Simulation summary

FrK2CrO4(100) (I-42m, #121) (6.4 Å film) was studied in DFT (PBEsol), where its magnetization M equals 0.12 μB per atom.
Pd substituting for Fe in LiLa2FeO6 (R-3) (1 in 4) was studied in AM05 (remark: not the ground state), where its net spin magnetization integrated over the cell equals 10 μ_B and its largest local spin magnetic moment μ_spin equals 2.253 μ_B.
Mn4Ag3AuCu4Al4 (P-43m, #215) was studied in PBEsol+DMFT, where its largest screened d-shell local moment in the paramagnetic phase equals 3.487 μ_B and its instantaneous d-shell moment (maximum over sites) equals 3.626 μ_B.
Within TM, a neutral O interstitial in Ga5Al3N4P4 (R3m) (48-atom cell, from the pure elements) (remark: doubtful: it includes the strain energy of another functional's geometry) is found to have a formation energy E_f of -2.31 eV.
ZrSnSSe3 (P1, #1) was studied in rVV10, where its a equals 3.823 Å, its unit-cell parameter b equals 6.752 Å, its cell parameter along the c axis equals 7.159 Å, its crystallographic density Dx equals 5.077 g cm⁻³, its mean nearest-neighbour (NN) spacing equals 2.656 Å and its average distance from Sn to its 6 nearest neighbors equals 2.750 Å.
ScCuOS(100) (P4/nmm, #129) (14.4 Å film) was studied in DFT-LDA (remark: doubtful: it includes the strain energy of another functional's geometry), where its surface energy equals 0.87 J/m².
Within DFT (PBEsol), Cs2InCl5 (I4mm, #107) (remark: doubtful: two programs disagree under PBEsol) is found to have a harmonic average of the effective mass of holes over crystal directions of 2.654 m₀.
Within HSE06 hybrid DFT, ordered Cd0.2Hg0.8Te(100) (Imm2, #44) (6.9 Å film) (remark: doubtful: the cells may differ in a second way, such as a distortion that only some of them made, so their differences needn't come from the stated change) is found to have an EA of 3.86 eV.
Au replacing Ta (Au_{Ta}) in baddeleyite-type TaNO (1 in 8) was studied in evGW@r²SCAN, where its calculated width of the largest electronic gap close to EF equals 1.706 eV and its calculated gap between the highest occupied and lowest unoccupied levels equals 1.706 eV. Measurements on undoped TaNO (P21/c) find a band gap of 2.5 eV.
Within PBEsol+D3(BJ), Bi substituting for Te (site 5 of 6) in Cd3Zn5Te8 (Pmm2) (1 in 16) (remark: doubtful: it includes the strain energy of another functional's geometry) is found to have an energy of substitution of 1.69 eV.
Within HISS, Fe3Ni(0001) (R-3m, #166) (4.8 Å film) (remark: doubtful: it includes the strain energy of another functional's geometry) is found to have a surface energy of 2.05 J/m².
A neutral Mo vacancy (V_{Mo}) (site 2 of 7) in ordered W0.1875Mo0.8125 (Amm2, #38) (32-atom cell, Mo-rich) was studied in HSE06 hybrid DFT (remark: doubtful: it includes the strain energy of another functional's geometry), where its formation energy E_f equals 3.84 eV.
Ta2Pd(001) (Fmmm, #69) (12.8 Å film) was studied in HSE06 hybrid DFT (remark: doubtful: it includes the strain energy of another functional's geometry), where its surface energy equals 3.62 J/m².
CsCl-type RbH was studied in DD-r²SCANH, where its calculated width of the largest electronic gap close to EF equals 4.623 eV and its calculated gap between the highest occupied and lowest unoccupied levels equals 4.623 eV. In the lab, RbH (Fm-3m) shows a band gap of 4.91 eV (powder, optical transmission).
Sb replacing Sn (Sb_{Sn}) in ScZr3Sn2 (P-4m2, #115) (1 in 8) was studied in DFT (PBEsol), where its N(E) within ~0.4 eV of EF equals 0.871 states/eV per atom.
Within r2SCAN meta-GGA, neutral antisite vanadium on the P sublattice in a sheet of VPO5 (28-atom cell) is found to have an E_vac − E_VBM of 8.09 eV.
Zr3TiTa6Si8 (P1, #1) was studied in HSE12s, where its N(E) within ~0.4 eV of EF equals 0.292 states/eV per atom and its enthalpy of mixing ΔH_mix from the P21/c end members Ti2Ta3Si4 and Zr2Ta3Si4 equals 2.927 meV atom⁻¹.
V3C(100) (Pnma, #62) (8.2 Å film) was studied in SOGGA, where its work function Φ equals 3.64 eV.
Sc3GeN(101) (P4/mbm, #127) (3.5 Å film) was studied in r2SCAN meta-GGA, where its E_vac − E_VBM equals 2.77 eV.
MgGaNO(100) (Pca2_1, #29) (11.2 Å film) was studied in HSE06 hybrid DFT, where its mean nearest-neighbour (NN) spacing equals 1.897 Å, its slab thickness between the outermost nuclei equals 9.462 Å and its minimum nearest-neighbour distance equals 1.789 Å.
CsHgTlCl6 (P312) was studied in MACE-MPA-0 (machine-learned potential), where its lowest Γ-point phonon frequency excluding acoustic modes (imaginary reported as negative) equals 21.94 1/cm.
Within DFT (PBEsol), V3W3Cr2(010) (Immm, #71) (6.4 Å film) is found to have a N(E) within ~0.2 eV of EF of 1.148 states/eV per atom.
Within HSE06 hybrid DFT, the (110) surface of MgPtCuIn (F-43m) (4.5 Å film) (remark: doubtful: it includes the strain energy of another functional's geometry) is found to have a surface energy of 0.99 J/m².
Neutral antisite Cu on the Si sublattice (Cu_{Si}) (site 1 of 2) in Cu2Si (P-62m, #189) (27-atom cell, Cu-rich) was studied in HSE06 hybrid DFT (remark: doubtful: it includes the strain energy of another functional's geometry), where its formation energy E_f equals -0.50 eV.
Co replacing Zn (Co_{Zn}) (site 2 of 3) in Y2AgZn4Al3 (C222, #21) (1 in 12) was studied in r²SCAN+rVV10 (remark: doubtful), where its energy of substitution equals 0.51 eV.
A neutral Zn vacancy (V_{Zn}) (site 1 of 3) in CaZn11 (I4_1/amd, #141) (24-atom cell) was studied in HSE06 hybrid DFT, where its N(E) within ~0.4 eV of EF equals 0.194 states/eV per atom.
Within GW (G0W0@HSE06), Cu3PSe4 (Pmn2_1, #31) is found to have a calculated width of the largest electronic gap close to EF of 0.890 eV and a calculated gap between the highest occupied and lowest unoccupied levels of 0.890 eV. When it is measured, the band gap is 1.35 eV (optical band gap).
Fe replacing W (Fe_{W}) (6-fold site) in NbWS3Te (Pmm2, #25) (25% Fe) was studied in PBEsol+DMFT, where its largest screened d-shell local moment in the paramagnetic phase equals 0.293 μ_B and its instantaneous d-shell moment (maximum over sites) equals 1.788 μ_B.
Within DFT (PBEsol), Ca2Ni2Ga3(100) (C2/m, #12) (8.9 Å film) is found to have a calculated Eg of 0.00 eV.
Cu2CdSnS2Se2 (Fmm2, #42) was studied in HISS (remark: doubtful), where its calculated width of the largest electronic gap close to EF equals 1.488 eV.
Cd3Zn2SeTe4 (Imm2) was studied in DFT (PBEsol), where its volume equals 30.3 Å³/atom.
Within MACE-MPA-0 (machine-learned potential), ordered Ca4Mg1.5Zn1.5 (Amm2, #38) is found to have a volume of 30.4 Å³/atom.